* Nb₅Ta [C2/m, #12]: r2SCAN+SOC V/N 18.0 Å3/atom
* InAl₅As₄Sb₂ [P3m1, #156]: DFT-PBEsol V/N 25.6 Å3/atom
* PdB [P4/nmm, #129]: AM05 V/N 10.8 Å3/atom
* Au₂WS₄ [I-42m, #121]: optB88-vdW V/N 24.0 Å3/atom
* Ga₃AlN₃As [Pm, #6], ε_biax = +1.2% in the (001) plane: DFT-HSE06 V/N 13.7 Å3/atom
* SiBr₂Cl [C2/m, #12], under an applied pressure of 1 GPa: rVV10 V/N 29.1 Å3/atom
* Au₂HgPbTe₄ [I-42m, #121]: DFT (LDA) V/N 32.2 Å3/atom
* ruthenium, uniaxial strain ε = -1% along [1-100]: AM05 V/N 13.1 Å3/atom [expt.: unstrained Ru (P63/mmc): volume = 13.57 Å³/atom (diffraction)]
* TaSi₄GeC₄ [Cm, #8]: GFN1-xTB (tight binding) V/N 13.4 Å3/atom
* NiVF6 [R-3]: BEEF-vdW (remark: not the ground state) V/N 12.7 Å3/atom
* Mn₃Mo [Immm, #71]: DFT-r2SCAN (remark: doubtful) V/N 14.4 Å3/atom
* Mg2PbSnSe4 [Pmm2]: r2SCAN+rVV10 V/N 24.4 Å3/atom
* fluorite calcium fluoride: rMS-RPBEl V/N 14.5 Å3/atom [expt.: volume = 13.50 Å³/atom (100 K, diffraction)]
* ZnCd5S4Te2 [P1]: Stillinger-Weber (force field) V/N 26.7 Å3/atom
* LaMgPtGe2 [I-4m2]: SOGGA11 V/N 20.4 Å3/atom
* ZnCdS2 [I-42d]: vdW-DF V/N 24.6 Å3/atom